According to optPBE-vdW, Ti2RhZn (Fm-3m) has a mean atomic volume of 15.4 A^3/atom. At the r²SCAN level, CrFeB8 (P2/m) shows a mean atomic volume of 7.2 A^3/atom. According to PET-OMAD-S (machine-learned potential), Sc3AgIr2 (P-3m1) has a mean atomic volume of 17.0 A^3/atom. According to HSE, Cs2OsO2Br4 (C2/m) has a mean atomic volume of 34.7 A^3/atom. At the PET-MAD-S 1.6+D3(BJ) (machine-learned potential) level, WSTe (P-3m1) ((0001) biaxial strain, ε = +1.6%) shows a mean atomic volume of 22.0 A^3/atom. According to MACE-MPA-0 (machine-learned potential), Li2BaS2 (I4/mmm) has a mean atomic volume of 20.7 A^3/atom. At the SCAN+rVV10 level, SrNbNO2 (P4mm) shows a mean atomic volume of 13.7 A^3/atom. According to TM, HgTe (F-43m) has a mean atomic volume of 34.8 A^3/atom. As measured, HgTe (F-43m) has a volume of 33.85 Å³/atom (diffraction).